At the GGA-PBE level, the La-Y-Ni compound LaYNi10 (space group Pmmm) shows a net spin moment of 0.25 Bohr magnetons per atom. According to LAK, iron monoxide (space group Fm-3m) ((001) biaxial strain, ε = -0.5%) has a net spin moment of 2.00 Bohr magnetons per atom. According to PW91, manganese tungsten fluoride (MnWF6) (space group R-3) (+1.6% equibiaxial strain in (0001), other strain components zero) has a net spin moment of 0.38 Bohr magnetons per atom. At the r²SCAN level, sodium chromium tungsten sulfide (NaCrWS4) (space group P2/m) shows a net spin moment of 0.22 Bohr magnetons per atom. According to PW91, the Ag-Co-Sn compound Ag2CoSn (space group Pmm2) has a net spin moment of 0.40 Bohr magnetons per atom. As measured, CoPt (P4/mmm) has a net moment of 1.2 μB/atom. According to GGA-PBEsol, L10 CoPt (remark: not the ground state) has a net spin moment of 0.00 Bohr magnetons per atom. According to GGA-PBE, LiFe6Ge3Si (space group R3m) (-2.4% uniaxial strain along [0001]) has a net spin moment of 0.83 Bohr magnetons per atom. At the DFT-LDA level, Pt2NiCu3 (space group P-3m1) shows a net spin moment of 0.13 Bohr magnetons per atom.